| Compound | Space group | System | lab value | Functional | Calculated Eg [eV] |
|---|---|---|---|---|---|
| Cu2 Pd1 Rh3 | P-62m, no. 189 | - | - | r²SCAN+rVV10 | 0.00 |
| zinc blende SiGe | - | (110)-oriented surface, H-terminated 5.9 Å slab | Si0.5Ge0.5 (alloy, amorphous): optical gap = 1.43 eV (film, hydrogenated a-Si,Ge:H, about 50 at.% Ge, magnetron sputtered, Tauc plot) | optB88-vdW | 1.68 |
| Cd1 O3 Sn1 | C2/m, no. 12 | (100)-oriented surface, 17.4 Å slab | bulk Cd1 O3 Sn1 (Pnma): band gap = 3.0 eV (powder) | HSE06@PBE | 2.07 |
| I1 O1 Y1 | P4/nmm, no. 129 | 2D sheet, layer count 3 | - | HSE06@PBE | 4.59 |